First-principles data

Mn₂CsP₂ (I4/mmm, tetragonal), +0.8% biaxial strain in the (001) plane | MACE-MPA-0 (machine-learned potential) | average volume per atom: 21.7 Å³ per atom; vs lab value: unstrained Mn2CsP2 (I4/mmm): volume = 23.87 Å³/atom (diffraction)
LaTaO4 (Cmc21), +3.6% biaxial strain in the (001) plane | WC | average volume per atom: 14.0 Å³ per atom; vs lab value: unstrained LaTaO4 (Cmc21): volume = 13.63 Å³/atom (diffraction)
Cd₃F₂Br₂Cl₂ (Fmmm, orthorhombic) | revPBE+D3 | average volume per atom: 29.8 Å³ per atom
Nb₂S₅ (I4/mmm, tetragonal), at 2 GPa | DFT-r2SCAN | average volume per atom: 33.0 Å³ per atom
Ca₃BN₂Br₃ (R32, rhombohedral), +2% biaxial strain in the (0001) plane | PET-MAD-S 1.6 (machine-learned potential) | average volume per atom: 25.5 Å³ per atom
HfLaKO₄ (P4/nmm, tetragonal) | DFT-r2SCAN | average volume per atom: 15.6 Å³ per atom
VNbN₂ (P3m1, trigonal), -1% biaxial strain in the (0001) plane | PET-OMAD-S (machine-learned potential) | average volume per atom: 9.4 Å³ per atom
SnGe (I-4m2) | DFT (LDA) | average volume per atom: 22.1 Å³ per atom
Zn₂CdMgTe₄ (Cm, monoclinic), +1.5% biaxial strain in the (001) plane | DFT-PBE | average volume per atom: 32.8 Å³ per atom
4H-metallic silver (P6₃/mmc, hexagonal), started as P63/mmc | PET-OMAD-S (machine-learned potential) | average volume per atom: 16.6 Å³ per atom; vs lab value: volume = 18.04 Å³/atom (diffraction)
Co₄CaSrO₈ (Imm2, orthorhombic) | PBE+U | average volume per atom: 13.7 Å³ per atom
AsTaF₈ (Cmmm, orthorhombic) | PET-MAD-S 1.6+D3(BJ) (machine-learned potential) | average volume per atom: 14.1 Å³ per atom
zinc-blende indium monophosphide, -3% biaxial strain in the (001) plane | DFT (LDA) | average volume per atom: 24.2 Å³ per atom; vs lab value: unstrained InP (F-43m): volume = 25.41 Å³/atom (diffraction)
Ti₃HfO₈ (Cmmm, orthorhombic), -3% biaxial strain in the (100) plane | SevenNet-l3i5+D3(BJ) (machine-learned potential) | average volume per atom: 10.5 Å³ per atom
MoTiHf₂C₄ (C2/m, monoclinic) | PET-OMAD-S (machine-learned potential) | average volume per atom: 11.0 Å³ per atom
TiZrSr₂O₆ (P4/mmm, tetragonal) | rigid-ion Morse (force field) | average volume per atom: 13.3 Å³ per atom